crystal & space group & case & functional & remark & calculated smallest direct gap [eV] & measured \\
\hline
scandium aluminum nitride ScAlN2 & P3m1, no. 156 & - & revPBE & - & 3.433 & - \\
tungsten molybdenum telluride WMoTe4 & - & two-dimensional structure & GGA-PBE & - & 1.070 & - \\
Na4H3F & P4/mmm, no. 123 & - & PBEsol0 & - & 6.533 & - \\
cadmium sulfide & P63mc, no. 186 & same cell size and shape as CdSe & LDA & - & 0.728 & unstrained CdS (P63mc): band gap = 2.42 eV \\
In3O4Cl & P4/mmm, no. 123 & - & r²SCAN & doubtful: the gap is so narrow that the bands may be crossed or inverted & 0.430 & - \\
CdZnTe2 & P3m1 & - & HSE06@PBE & - & 1.604 & - \\
cubic CsPbCl3 & Pm-3m & - & HSE06@PBE & - & 2.485 & - \\
indium gallium selenide InGaSe2 & R3m, no. 160 & uniaxial [1-100] strain of +1.5% & PBE0@PBE & doubtful: a single step from semilocal orbitals may not be sound here & 1.389 & - \\
tantalum pentoxide & Pmmn, no. 59 & - & GGA-PBE & - & 2.935 & Ta2O5 (Amm2): band gap = 4.0 eV (powder, diffuse reflectance) \\
GeSiO4 & Cmmm, no. 65 & - & HSE03 & - & 4.383 & - \\
KBiS2 & R-3m & on the lattice of TlBiS2 & PBE0@PBE & - & 3.079 & unstrained KBiS2 (alloy, Fm-3m): band gap = 1.23 eV (diffuse reflectance) \\
tausonite (strontium titanate) & - & (111) biaxial strain, ε = -4.5% & GW (G₀W₀@PBEsol) & - & 3.486 & unstrained SrTiO3 (cubic perovskite, Pm-3m): smallest direct gap = 3.75 eV (Γ-Γ) \\
InGa2AlO6 & R3 & +3.38% shear strain between [0001] and [11-20] & HSE06@PBE & - & 4.544 & - \\
Li8HfO6 & R-3 & - & HSE06@PBE & - & 7.443 & - \\
NaCl-type lithium bromide & - & - & PBE0 & - & 7.103 & band gap = 7.6 eV \\
PbBi2SnO6 & R3 & -1% biaxial strain in the (10-10) plane & RPBE & - & 2.346 & - \\
SiO2 & Cmce & - & GGA-PBEsol & - & 5.486 & SiO2 (P42/mnm): optical gap = 8.75 eV (single crystal, 290 K, optical absorption threshold) \\
KAgBr2 & P-3m1 & on the lattice of KAgCl2 & GGA-PBEsol & - & 2.555 & - \\
lanthanum aluminate & I4/mcm, no. 140 & +2% [001] uniaxial strain, lateral dimensions fixed & GGA-PBE & - & 3.529 & unstrained LaAlO3 (perovskite, R-3c): band gap = 5.6 eV \\
yttrium tantalum niobium oxide Y2TaNbO8 & P-4m2, no. 115 & (100) biaxial strain, ε = -0.5% & HSE06@PBE & - & 4.320 & - \\
tin tungsten sulfide SnWS5 & C2, no. 5 & [010]–[100] shear strain: +1.5% & GGA-PBEsol & doubtful: the cells may differ in a second way, such as a distortion that only some of them made, so their differences needn't come from the stated change & 0.580 & - \\
Ba3Sc2O5F2 & I4/mmm, no. 139 & - & PBE0 & - & 6.538 & - \\
indium gallium nitride InGa3N4 & Pm, no. 6 & - & HSE06@PBE & - & 1.897 & InGa3N4 (alloy, P63mc): band gap = 2.55 eV (film, 105 nm, 295 K, optical transmission) \\
Cd2PbSSe2 & I-4m2 & - & GGA-PBEsol & - & 1.001 & - \\